{"formula": "Co2Ac4O9", "sg": "C222", "xc": "the learned potential PET-OMATPES, at its own relaxed structure and not DFT's", "mean atomic volume of the MLFF-optimized structure [A^3/atom]": 13.81, "MLIP formation energy (MLIP-relaxed structures) [eV per atom]": -2.796, "ΔE_MLIP vs. competing phases (all phases MLIP-relaxed) [meV/atom]": 92}
{"formula": "Rh2Pt7Pb", "sg": "I4/mmm", "xc": "the learned potential PET-MAD, at its own relaxed structure and not DFT's", "mean atomic volume of the MLFF-optimized structure [A^3/atom]": 15.83, "MLIP formation energy (MLIP-relaxed structures) [eV per atom]": -0.046, "ΔE_MLIP vs. competing phases (all phases MLIP-relaxed) [meV/atom]": 58}
{"formula": "Hf₅Pd₃B", "sg": "P6₃/mcm", "xc": "the learned potential PET-MAD, at its own relaxed structure and not DFT's", "mean atomic volume of the MLFF-optimized structure [A^3/atom]": 17.53, "MLIP formation energy (MLIP-relaxed structures) [eV per atom]": -0.585, "ΔE_MLIP vs. competing phases (all phases MLIP-relaxed) [meV/atom]": 85}
{"formula": "CuPa₂O₆", "sg": "Cmce", "xc": "the learned potential PET-MAD, at its own relaxed structure and not DFT's", "mean atomic volume of the MLFF-optimized structure [A^3/atom]": 12.31, "MLIP formation energy (MLIP-relaxed structures) [eV per atom]": -3.160, "ΔE_MLIP vs. competing phases (all phases MLIP-relaxed) [meV/atom]": 8}
{"formula": "CsHgFeF₆", "sg": "F-43m", "xc": "the learned potential PET-OMATPES, at its own relaxed structure and not DFT's", "mean atomic volume of the MLFF-optimized structure [A^3/atom]": 17.42, "MLIP formation energy (MLIP-relaxed structures) [eV per atom]": -2.353, "ΔE_MLIP vs. competing phases (all phases MLIP-relaxed) [meV/atom]": 61}
{"formula": "Li2CaAg2", "sg": "I4/mmm", "xc": "the learned potential PET-MAD, at its own relaxed structure and not DFT's", "mean atomic volume of the MLFF-optimized structure [A^3/atom]": 20.76, "MLIP formation energy (MLIP-relaxed structures) [eV per atom]": -0.136, "ΔE_MLIP vs. competing phases (all phases MLIP-relaxed) [meV/atom]": 76}
{"formula": "MnAsO4", "sg": "C2/c", "lab value": "MnAsO4 (P21/c): volume 11.89 Å³/atom (293 K, diffraction)", "xc": "the learned potential PET-OMATPES, at its own relaxed structure and not DFT's", "mean atomic volume of the MLFF-optimized structure [A^3/atom]": 11.74, "MLIP formation energy (MLIP-relaxed structures) [eV per atom]": -1.638, "ΔE_MLIP vs. competing phases (all phases MLIP-relaxed) [meV/atom]": 22}
{"formula": "AgCo₃CrSe₅", "sg": "R3m", "xc": "the learned potential PET-OMATPES, at its own relaxed structure and not DFT's", "mean atomic volume of the MLFF-optimized structure [A^3/atom]": 21.30, "MLIP formation energy (MLIP-relaxed structures) [eV per atom]": -0.400, "ΔE_MLIP vs. competing phases (all phases MLIP-relaxed) [meV/atom]": 40}
{"formula": "RbPbCl₃", "sg": "Amm2", "xc": "the learned potential PET-MAD, at its own relaxed structure and not DFT's", "mean atomic volume of the MLFF-optimized structure [A^3/atom]": 30.13, "MLIP formation energy (MLIP-relaxed structures) [eV per atom]": -1.716, "ΔE_MLIP vs. competing phases (all phases MLIP-relaxed) [meV/atom]": 52}
{"formula": "Os2Ir2B", "sg": "P63/mmc", "xc": "the learned potential PET-MAD, at its own relaxed structure and not DFT's", "mean atomic volume of the MLFF-optimized structure [A^3/atom]": 12.76, "MLIP formation energy (MLIP-relaxed structures) [eV per atom]": -0.075, "ΔE_MLIP vs. competing phases (all phases MLIP-relaxed) [meV/atom]": 47}
{"formula": "S4Cl8O7", "sg": "P1", "xc": "the learned potential PET-MAD, at its own relaxed structure and not DFT's", "mean atomic volume of the MLFF-optimized structure [A^3/atom]": 23.29, "MLIP formation energy (MLIP-relaxed structures) [eV per atom]": -0.733, "ΔE_MLIP vs. competing phases (all phases MLIP-relaxed) [meV/atom]": 53}
{"formula": "Sr₂Ni₂GeP", "sg": "Pnma", "xc": "the learned potential PET-OMATPES, at its own relaxed structure and not DFT's", "mean atomic volume of the MLFF-optimized structure [A^3/atom]": 21.28, "MLIP formation energy (MLIP-relaxed structures) [eV per atom]": -0.579, "ΔE_MLIP vs. competing phases (all phases MLIP-relaxed) [meV/atom]": 185}